AsAgSe2 [R-3m] was studied in PET-OMat-S (machine-learned potential), where its volume equals 21.8 Å³ per atom. As measured, it has a volume of 22.54 Å³/atom (diffraction).

TiNbSe4 [C2/m] was studied in PET-OMAD-S (machine-learned potential), where its volume equals 24.0 Å³ per atom.

Within DFT-r2SCAN, Zr2Co2Sn [P4/mbm] is found to have a volume of 16.8 Å³ per atom.

Within rVV10, indium(III) sulfide (In2S3) [Cm] is found to have a volume of 23.6 Å³ per atom. Measurements on In2S3 (R-3c) find a volume of 21.83 Å³/atom (diffraction).